Computed values

According to r2SCAN+rVV10, Mo2W2Se7Te in Cm (-0.75% isotropic strain within the (100) plane) has a calculated direct gap Eg,dir of 1.277 eV.

According to HSE06@PBE, BaTeF6 in Fdd2 has a calculated direct gap Eg,dir of 7.171 eV.

According to HSE06@PBE, MoWSTe3 in Pmc21 (remark: doubtful: the step to a band edge, which was taken from another method's bands, may not hold here) has a calculated direct gap Eg,dir of 1.268 eV.

According to HSE06@PBE, K2PbSnO3 in C2 (+2% biaxial strain in the (001) plane, other dimensions held) (remark: doubtful: the step to a band edge, which was taken from another method's bands, may not hold here) has a calculated direct gap Eg,dir of 1.977 eV.

According to PBE0, CdHgSe2 in P3m1 has a calculated direct gap Eg,dir of 1.304 eV.

According to GW (G0W0@PBE), rock-salt RbBr in Fm-3m has a calculated direct gap Eg,dir of 6.692 eV. In the lab, it shows a band gap of 7.4 eV (rocksalt).

According to B3LYP, SnHfSr2O6 in P4/m has a calculated direct gap Eg,dir of 6.059 eV.

At the r²SCAN level, GeSi2O6 in C222 (uniaxial strain ∥ [001]: -1%) shows a calculated direct gap Eg,dir of 5.042 eV.

According to HSE06@PBE, a 2D sheet of SnPbS2 (in-plane strain: +1.5%, biaxial) has a calculated direct gap Eg,dir of 2.037 eV.

According to HSE06@PBE, cubic potassium aluminate has a calculated direct gap Eg,dir of 4.511 eV.

According to GW (G0W0@LDA), tetragonal zirconia (under 3 GPa) has a calculated direct gap Eg,dir of 5.892 eV. In experiments on ZrO2 (tetragonal, P42/nmc), the smallest direct gap is 5.87 eV (film, nanostructure, 5 nm layers in Al2O3 nanolaminate, Al2O3 absorption subtracted, optical transmission and reflection).

According to HSE06@PBE, Mo3WSe3S3Te2 in Pm (+3% isotropic strain within the (001) plane) has a calculated direct gap Eg,dir of 0.978 eV.

According to DFT-LDA, SnSi5Ge6 in Pm (+1.6% axial strain along [100] at fixed cross-section) has a calculated direct gap Eg,dir of 0.302 eV.

At the PW91 level, Co4CdCaO8 in F-43m (+1% isotropic strain within the (001) plane) shows a calculated direct gap Eg,dir of 0.691 eV.

At the PBE0@PBE level, HGaO2 in Pmn21 (with the lattice vectors of HAlO2) shows a calculated direct gap Eg,dir of 6.671 eV. Experimentally, HGaO2 (α, Pnma) has an optical gap of 5.27 eV (direct allowed transition, sol-gel dip-coated film on quartz, UV-VIS absorption).

At the rev-vdW-DF2 level, Li2HCl in R-3m (uniaxial strain ∥ [1-100]: +3%) shows a calculated direct gap Eg,dir of 3.995 eV.

At the HSE level, chalcopyrite copper gallium diselenide in I-42d shows a calculated direct gap Eg,dir of 1.117 eV. Experimentally, it has a band gap of 1.68 eV (chalcopyrite, 300 K).

At the HSEsol level, a 2D sheet of tin diselenide (with the lattice vectors of SnS2) shows a calculated direct gap Eg,dir of 1.762 eV.

According to GW (G0W0@PBE), titanium dioxide (anatase) (under 8 GPa) has a calculated direct gap Eg,dir of 3.942 eV. Experimentally, TiO2 (anatase, I41/amd) at ambient pressure has a smallest direct gap of 3.98 eV (experiment quoted from earlier work).

According to HSE06@PBE, Zn5Mg3S8 in Pm has a calculated direct gap Eg,dir of 3.500 eV.

At the GW (G0W0@LDA) level, Tl2BrCl in P4/mmm shows a calculated direct gap Eg,dir of 2.845 eV.

At the GGA-PBE level, SnPbCs2Cl6 in P4/mmm shows a calculated direct gap Eg,dir of 1.109 eV.

According to WC, wurtzite BP in P63mc has a calculated direct gap Eg,dir of 2.720 eV. In the lab, BP (F-43m) shows a smallest direct gap of 4.25 eV (film, photo- and electroreflectance).

According to HSE06@PBE, Ca2PbZrO6 in Fm-3m has a calculated direct gap Eg,dir of 4.567 eV.